Computed values

crystal  space group  system  method  remark  result  experiment
tetragonal TiSi3O8  #122  I-4 order  MACE-MPA-0 (machine-learned potential)  -  formation energy from the elements -3.00 eV atom⁻¹  -
cubic Hg2O  #224  at 0.5 GPa  LDA  doubtful  electronic density of states near the Fermi level (within about 0.2 eV) 0.227 states/eV per atom  -
orthorhombic Pb3CdSn2S6  #65  -  r²SCAN  -  atomic volume 25.0 A^3/atom  -
ScTeCl  -  two-dimensional structure  PBEsol  doubtful  VBM depth below vacuum 4.62 eV  -
gamma-TeO2  -  -1.5% biaxial strain in the (001) plane  MACE-MPA-0 (machine-learned potential)  -  atomic volume 16.6 A^3/atom  unstrained TeO2 (P212121): volume 15.23 Å³/atom (diffraction)
tetragonal ZrO2  -  -  MACE-MPA-0+D3(BJ) (machine-learned potential)  -  atomic volume 11.5 A^3/atom  volume 11.16 Å³/atom (diffraction)
monoclinic MgZnO2  #12  +2% uniaxial strain along [001]  PBEsol  -  atomic volume 9.6 A^3/atom  -
rhombohedral Ga2Al2SbAs3  #160  +1.5% biaxial strain in the (11-20) plane  PBEsol  -  energy difference ΔE with respect to the unstrained lattice 4.433 meV atom⁻¹; mean in-plane stress (negative in compression) 1.985 GPa  -
monoclinic Mg6TeS2Se3  #5  -  PBEsol  -  atomic volume 25.9 A^3/atom  -
tetragonal Ti2CuAl  #123  on the lattice of Pt2CuAl  PBEsol  -  electronic density of states near the Fermi level (within about 0.2 eV) 1.135 states/eV per atom; average Fermi velocity 2.366 10⁵ m/s  -
PbTiO3  -  two-dimensional structure  HSE06  -  electron affinity (EA) 1.40 eV  -
Mg4ZrSnO8  P2/m  -  HSE06  -  theoretical electronic band gap 5.22 eV  -
diamond cubic Si  Fd-3m  -  RPBE  -  theoretical electronic band gap 0.74 eV  band gap 1.1 eV (bulk)
rhombohedral LiTiO2  #160  -  CHGNet 0.3.0 (machine-learned potential)  -  atomic volume 9.5 A^3/atom  -
tetragonal Ba2NbSnO6  #123  at 12 GPa  PBEsol  -  density of states at the Fermi level 0.425 states/eV per atom  -
trigonal Cu3In2ScO6  #164  on the lattice of Cu3In2AlO6  HSEsol  -  theoretical electronic band gap 2.01 eV  -
K6TiCrO7  Pc  -  PBE+U  -  total magnetic moment per atom 0.13 μB/atom  -
cubic Hg3Sb2P4  #215  -  MACE-MPA-0 (machine-learned potential)  -  atomic volume 26.6 A^3/atom  -
TiSiSe4  P2  -  PBEsol  doubtful: it includes the strain energy of another functional's geometry  formation energy from the elements -0.38 eV atom⁻¹  -
tetragonal MoIrCuAl6  #107  -  LDA  -  electronic density of states near the Fermi level (within about 0.2 eV) 0.407 states/eV per atom  -
In3Al2NP4  R3m  -  PET-OMat-S (machine-learned potential)  -  elastic stiffness coefficient c44 32.48 GPa  -
tetragonal TeBr2  #136  -  LDA  -  atomic volume 37.2 A^3/atom  -
CoNiO2  P2/m  -3% biaxial strain in the (010) plane  PBE  -  mean in-plane stress (negative in compression) -7.642 GPa  -
Cu2Sb-type Mn2Sb  -  +3% uniaxial strain along [001], other dimensions held  PBEsol  -  total magnetic moment per atom 0.00 μB/atom  unstrained Mn2Sb (P4/nmm): saturation moment per atom 0.633 μB